DFT results

A-site-ordered perovskite Co2LaBaO6 (#123) was studied in r²SCAN+U, where its net moment equals 0.00 μB/atom. In the lab, Co2LaBaO6 (P4/mmm) shows a saturation moment per atom of 0.4 μB (5 K, SQUID magnetometry).
a ZnNi2La2(011) slab (#71) was studied in RPBE, where its adsorption energy of N by RPBE equals -1.71 eV.
Within r²SCAN+rVV10, cadmium aluminum selenide (CdAl2Se4) (#121) is found to have an energy above competing phases of 20 meV/atom.
a MoSiB(010) slab (#63) was studied in DFT (PBE), where its surface energy equals 1.60 J/m2.
Within r2SCAN meta-GGA, LiCsCl2 (#129) is found to have an electronic permittivity by r2SCAN of 2.58.
K2SiTe3 (C2/m) was studied in HSE06 hybrid DFT, where its computed band gap equals 1.49 eV.
Within HSE06 hybrid DFT, Pr4O4S3 (#38) (remark: 4f levels left out) is found to have a computed band gap of 3.32 eV.
an Al2Pt3Ac(11-21) slab (#191) was studied in PET-MAD (on structures that it relaxed, not DFT), where its barrier to splitting gaseous CH4 by a learned potential, which relaxed the structures equals 0.80 eV.